DFT results

Au5Ag4Sb (P3m1), at 4 GPa by PBEsol → mean atomic volume 19.2 Å^3/atom
BiPOS2 (P4/nmm, tetragonal), at 1 GPa by vdW-DF2 → mean atomic volume 20.3 Å^3/atom
CaBiSe2Br (C2/m, monoclinic), +0.75% equibiaxial strain in (001) by PBEsol → mean atomic volume 29.7 Å^3/atom
Pt7Al (Fm-3m) by HSE06 → mean atomic volume 14.9 Å^3/atom
Sr4Au3Sn (Pmm2, orthorhombic) by r2SCAN → mean atomic volume 30.9 Å^3/atom
Ta2Ru4NiIr (P4/mmm, tetragonal) by r2SCAN → mean atomic volume 14.2 Å^3/atom
Pd3InSn2 (P-6m2), at 1 GPa by PET-OMat-S (machine-learned potential) → mean atomic volume 20.8 Å^3/atom
Ni7Cd (Fm-3m, cubic) by PBEsol → mean atomic volume 11.4 Å^3/atom
MoCu (R-3m, rhombohedral) by PET-OMAD-S (machine-learned potential) → mean atomic volume 13.6 Å^3/atom
CdAl4Sb4Se (R3m, rhombohedral), ε_[11-20] = +1.2%, uniaxial by r2SCAN → mean atomic volume 29.6 Å^3/atom
Sc6S (P-31m) by PBEsol → mean atomic volume 22.8 Å^3/atom
Co3Pd4Ni (Pmm2, orthorhombic) by PET-OMat-S (machine-learned potential) → mean atomic volume 13.3 Å^3/atom
MoIr2Co (Cmcm), +1.5% biaxial strain in the (001) plane by SG4 → mean atomic volume 13.5 Å^3/atom
TaMo15 (Pm-3m) by r2SCAN+SOC → mean atomic volume 15.8 Å^3/atom
V4O9 (Pnma, orthorhombic), ε_[010] = +1.5%, uniaxial by PBEsol → mean atomic volume 11.2 Å^3/atom [lab value: unstrained V4O9 (Pnma): volume 11.76 Å³/atom (diffraction)]
Ga5Al2P4Sb3 (R3m), -1.2% biaxial strain in the (10-10) plane by PBEsol → mean atomic volume 23.4 Å^3/atom
PtCuAl6 (P4/mmm, tetragonal), at 3 GPa by PBEsol → mean atomic volume 14.6 Å^3/atom
PdCu2Li2 (R-3m, rhombohedral) by PBEsol → mean atomic volume 12.1 Å^3/atom
Sr2CaBr6 (C2/m, monoclinic) by rev-vdW-DF2 → mean atomic volume 33.9 Å^3/atom
Ga2Hf2O7 (C2/m, monoclinic) by HSE06 → mean atomic volume 12.5 Å^3/atom
Ru5Pt2Ni (R-3m, rhombohedral) by r2SCAN → mean atomic volume 14.1 Å^3/atom
In2CS (I-42d) by r2SCAN → mean atomic volume 20.8 Å^3/atom
TcAgF6 (R-3) by PBEsol (remark: doubtful: two programs disagree under PBEsol) → mean atomic volume 14.9 Å^3/atom
Fe2NiPt (P4/mmm, tetragonal) by EAM (force field) → mean atomic volume 11.7 Å^3/atom